Simulation summary

* hexagonal Sr2In intermetallic in P-62m: PET-OMAD-S (machine-learned potential) formation energy from the elements -0.32 eV atom⁻¹
* orthorhombic Pb2FeTaO6 (lead ferrotantalate) in Pmm2: PET-OMat-S (machine-learned potential) (remark: not the ground state) mean atomic volume 13.4 Å^3/atom
* Nb3FeCu in Fmmm, on the lattice of Zr3FeCu: DFT-PBEsol D(E) averaged from about 0.2 eV below to about 0.2 eV above E_F 1.260 states/eV per atom
* tetragonal Pt5Al intermetallic in P4/mmm: EAM (force field) elastic constant C44 67.46 GPa, Poisson's ratio from the Hill-averaged bulk and shear moduli 0.384, longitudinal acoustic velocity (polycrystalline average) 4.087 km/s, aggregate shear-wave velocity V_S 1.771 km/s, Debye temperature from elastic constants 240.9 K
* rhombohedral Zn2ScSbO6 in R3: optB88-vdW average electron effective mass 0.32 m₀
* trirutile magnesium ditantalate, uniaxial [110] strain of +1.5%: DFT-HSE06 average lateral strain -0.186 %
* orthorhombic Mn2PdAu3 intermetallic in Cmmm: PET-OMat-S (machine-learned potential) (remark: doubtful: it relaxed to a cell whose proportions differ from the given one's by over 8%) compression modulus 126 GPa
* rhombohedral barium molybdenum tungsten oxide (Ba6MoWO12) in R-3, -2% isotropic strain within the (10-10) plane: DFT-r2SCAN calculated energy gap 2.92 eV
* cubic Nb3W5 intermetallic in Im-3m, -1.2% isotropic strain within the (001) plane: r²SCAN+SOC D(E) averaged from about 0.2 eV below to about 0.2 eV above E_F 0.442 states/eV per atom
* trigonal Cu2C2N2SeO in P3m1: DFT-PBEsol mean atomic volume 16.9 Å^3/atom
* rhombohedral Sc2SeTe2 in R-3m: DFT (LDA) elastic constant C33 54.47 GPa, elastic constant C44 18.50 GPa, Poisson's ratio from the Hill-averaged bulk and shear moduli 0.216
* tetragonal Re3Cr2 intermetallic in P4/mmm: DFT-r2SCAN calculated density 16.43 g/cm^3, average nearest-neighbor distance ⟨d_NN⟩ 2.576 Å, a 2.974 Å, unit-cell edge length c 15.15 Å, mean first-shell distance at the Re site 2.726 Å
* orthorhombic ErSeBr in Pmmn: rVV10 (remark: not the ground state) calculated density 5.894 g/cm^3, average nearest-neighbor distance ⟨d_NN⟩ 2.827 Å, b-axis length 5.658 Å, average of the 2 shortest interatomic distances from the Br site 2.816 Å
* TlHf2C MAX phase: HSE12s D(E) averaged from about 0.2 eV below to about 0.2 eV above E_F 0.180 states/eV per atom
* NbW2O6 in P42/mnm: r²SCAN+rVV10 D(E) averaged from about 0.4 eV below to about 0.4 eV above E_F 0.422 states/eV per atom
* tetragonal calcium titanium oxide in I4/mcm, uniaxial [100] strain of +0.8%: rigid-ion Morse (force field) mean atomic volume 11.3 Å^3/atom; vs measured: unstrained CaTiO3 (I4/mcm): volume 11.76 Å³/atom (298 K, diffraction)
* rhombohedral bismuth copper oxide (BiCuO2) in R-3m: DFT-r2SCAN average electron effective mass 0.41 m₀
* Sr2CoWO6 in Fm-3m: LDA+U calculated energy gap 0.00 eV
* W8Re in I4/mmm: DFT-HSE06 D(E) averaged from about 0.2 eV below to about 0.2 eV above E_F 0.438 states/eV per atom
* trigonal strontium cobalt palladium oxide (SrCoPdO6) in P312: N12 magnetic moment 0.33 μB/atom
* trigonal hafnium zirconium tantalum selenide (HfZrTaSe6) in P3m1, ε_biax = +1% in the (0001) plane, all other strains zero: rev-vdW-DF2 D(E) averaged from about 0.2 eV below to about 0.2 eV above E_F 0.334 states/eV per atom, strain-induced change in total energy 1.888 meV/atom, mean biaxial stress (tension positive) 1.330 GPa
* orthorhombic yttrium ruthenium gallium carbide (YRu2GaC) in Cmcm: rVV10 D(E) averaged from about 0.2 eV below to about 0.2 eV above E_F 0.852 states/eV per atom
* Sc2Pt8P in P4/mmm: SevenNet-l3i5 (machine-learned potential) (remark: without LO-TO splitting) highest phonon wavenumber at q = 0 (without LO–TO splitting) 302 1/cm
* Zr2Ag2Tl3Sn in Fmmm: DFT (LDA) (remark: doubtful: it includes the strain energy of another functional's geometry) formation energy from the elements -0.14 eV atom⁻¹
* SnSeTe in I212121: evGW0@r²SCAN calculated direct gap E_g,dir 2.450 eV
* tetragonal Hf4V5 intermetallic in I4/mmm: PET-OMat-S (machine-learned potential) compression modulus 112 GPa
* tetragonal Fe4CoNi3 intermetallic in P4/mmm: EAM (force field) (remark: without LO-TO splitting) highest phonon wavenumber at q = 0 (without LO–TO splitting) 297 1/cm
* Ba2PdNiSb2 in P-6m2, +2.4% biaxial strain in the (0001) plane, other dimensions held: DFT-HSE06 (remark: doubtful: the run may have ended in a false, metastable or unconverged electronic or spin state) magnetic moment 0.06 μB/atom
* monoclinic tin platinum molybdenum selenide (SnPt2MoSe8) in P2/m: rev-vdW-DF2 mean atomic volume 22.3 Å^3/atom
* monoclinic lithium tantalum iodide (LiTaI6) in C2/m: MGGAC harmonic average of the effective mass of holes over crystal directions 0.913 m₀
* Wadsley–Roth WNb12O33, +1% isotropic strain within the (100) plane: DFT-HSE06 longest Nb bond length in the first coordination shell 2.282 Å, lattice strain Δd/d_0 of the (100) planes -1.051 %
* tetragonal ScCu2Zn intermetallic in P4/mmm, P4/mmm-ordered, unlike-pair fraction 33%: AM05 D(E) averaged from about 0.4 eV below to about 0.4 eV above E_F 0.580 states/eV per atom